Calculated properties

We ran optB86b-vdW on Ba3Sr3SnPb2Ge3 [C2, No. 5] (remark: doubtful: it includes the strain energy of another functional's geometry) and found that its E_mix (ref. BaSrSnGe and BaSrPbGe, both Amm2) is 0.209 meV per atom. When neutral P(As) in GaAl3P2As2 [Cmm2, No. 35] (32-atom cell, from the pure elements) is calculated with PET-OMat-S+D3(BJ) (machine-learned potential), the formation energy E_f is -0.32 eV. We ran r2SCAN meta-GGA on neutral P(i) in Ca3BPO3 [P63/mmc, No. 194] (48-atom cell) and found that its net μ_spin per cell is 1 μB and its max. atomic spin moment ms is 0.176 μB. We ran HSE06 hybrid DFT on a Ti6CoCu5(010) slab [Cmm2, No. 35] (12.9 Å film) and found that its N(E) within ~0.2 eV of EF is 0.480 states/eV per atom. We ran r2SCAN meta-GGA on a Sc3ZrPd2(101) slab [P4/mmm, No. 123] (12.6 Å film) and found that its γ_surf is 1.63 J/m2. When neutral V(Ge) (site 5 of 6) in Ge11Si [P-4m2, No. 115] (48-atom cell, Ge-rich) is calculated with HSE06 hybrid DFT (remark: doubtful: it includes the strain energy of another functional's geometry), the formation energy E_f is 3.06 eV. We ran PBEsol+D3(BJ) on neutral V(Cl) in a sheet of AsSeCl (36-atom cell) and found that its max. atomic spin moment ms is 0.055 μB. When S(Se) (10-fold site) in Sr2Bi2O2Se3 [C2/m, No. 12] (1 in 9) is calculated with GGA-PBEsol, the ΔE_sub is -0.19 eV. We ran GGA-PBEsol on CdSnS2 [P63mc] and found that its effective mass of electrons is 0.31 m₀. When a sheet of WMoSTe3 [P21/m, No. 11] (2 layers) is calculated with DFT-LDA, the EA is 3.76 eV. We ran HSE06 hybrid DFT on a K3H2F(100) slab [Immm, No. 71] (3.9 Å film) and found that its theoretical smallest direct gap is 3.875 eV. We ran MACE-MPA-0 (machine-learned potential) on ZnHfO3 [Pnma, No. 62] and found that its volume per atom is 11.6 Å^3/atom. We ran PET-OMat-S (machine-learned potential) on neutral Sr(Ba) in BaSrPd2Zn2 [P-3m1, No. 164] (24-atom cell, from the pure elements) and found that its formation energy E_f is -0.09 eV. We ran HISS on Y2IrNi3Ga4 [C222, No. 21] and found that its N(E) within ~0.4 eV of EF is 0.424 states/eV per atom. We ran MACE-MPA-0 (machine-learned potential) on V4W5 [C2/m, No. 12] and found that its formation enthalpy is -0.09 eV per atom. We ran HSE06 hybrid DFT on neutral Cu(Sc) (10-fold site) in Sc2CuGa2 [C2/m, No. 12] (30-atom cell) and found that its N(E) within ~0.4 eV of EF is 0.397 states/eV per atom. We ran PBEsol+SOC on Ba2MnS3 [Pnma, No. 62] (remark: not the ground state) and found that its max. atomic spin moment ms is 4.144 μB and its maximum absolute local orbital moment is 0.006 μB. Experimentally, it has an ordered moment of 3.38 μB (orthorhombic Pnma, single crystal, for Mn, 4 K, single-crystal neutron diffraction). When an Y2ZrIr3(10-10) slab [P63/mmc, No. 194] (4.9 Å film) is calculated with HSEsol, the theoretical band gap is 0.00 eV. We ran PBEsol+DMFT on the (110) surface of Cs3CoH6 [Fm-3m] (6.2 Å film) and found that its largest lasting magnetic moment of any d shell in the paramagnetic regime is 0.024 μB and its max. d-shell μ_inst is 1.193 μB. When Cd substituting for In (site 4 of 5) in TlIn5S6 [P21/m] (1 in 20) is calculated with r2SCAN meta-GGA, the net μ_spin per cell is 1 μB and the max. atomic spin moment ms is 0.114 μB. When a MoNiSi(010) slab [Pnma, No. 62] (9.0 Å film) is calculated with GGA-PBEsol, the γ_surf is 2.96 J/m2. We ran HSE06 hybrid DFT on Fe substituting for Mo in W2MoSe2Te4 [P-6m2] (1 in 4) (remark: doubtful: it includes the strain energy of another functional's geometry) and found that its ΔE_sub is 2.66 eV. We ran GGA-PBEsol on the (11-20) surface of CsMnInCl6 [P312] (6.5 Å film) and found that its theoretical band gap is 1.77 eV. When Al2PbBr6 [R3, No. 146] is calculated with rev-vdW-DF2, the bulk elastic modulus is 10 GPa. When Rh(Pb) in lead(II) oxide [P4/nmm, No. 129] (1 in 16) is calculated with HISS, the net μ_spin per cell is 1 μB and the max. atomic spin moment ms is 0.680 μB. When MoVPtWSe8 [P2, No. 3] is calculated with r2SCAN+rVV10, the ρ is 7.497 g/cm3, the mean NN distance is 2.471 angstrom, the lattice parameter a is 5.958 angstrom, the cell length b is 6.929 angstrom, the cell length c is 6.212 angstrom and the lattice angle β of the conventional cell is 90.52 °. When tetragonal CePdAl3 is calculated with PET-OMat-S (machine-learned potential), the bulk elastic modulus is 86 GPa. When the (0001) surface of Ag7Cu2 [R-3] (13.6 Å film) is calculated with HSE06 hybrid DFT (remark: doubtful: it includes the strain energy of another functional's geometry), the γ_surf is 0.75 J/m2. When a sheet of MnSnSe4 [P2/m, No. 10] (3 layers) is calculated with rVV10, the N(E) within ~0.2 eV of EF is 0.313 states/eV per atom, the spin polarization around the Fermi energy is 6.07 % and the max. atomic spin moment ms is 2.944 μB. When Na(Zr) in zirconium disilicide [C2/c, No. 15] (1 in 10) is calculated with PET-OMAD-S (machine-learned potential), the ΔE_sub is 3.65 eV. When a Sc2O(11-20) slab [P-3m1, No. 164] (4.8 Å film) is calculated with GGA-PBEsol, the γ_surf is 1.40 J/m2. We ran HSE12s on PbCO2Cl [C2/m, No. 12] and found that its theoretical band gap is 4.63 eV.